First-principles data

r2SCAN+rVV10 gives antimony(III) oxyfluoride in P2_1/c an average volume per atom of 15.2 Å³/atom. When SbOF (Pnma) is measured, the volume is 16.62 Å³/atom (diffraction).

r²SCAN predicts that As2RhTi6 in P-62m has a number of electrons in occupied 3d states per Ti atom of 3.0, a normalized first moment of the occupied Ti 3d projected density of states about E_F of -1.61 eV, a number of electrons in occupied 4d states per Rh atom of 8.2, a normalized first moment of the occupied Rh 4d projected density of states about E_F of -3.58 eV, a number of electrons in occupied 4s states per As atom of 1.6 and a normalized first moment of the occupied As 4s projected density of states about E_F of -11.95 eV.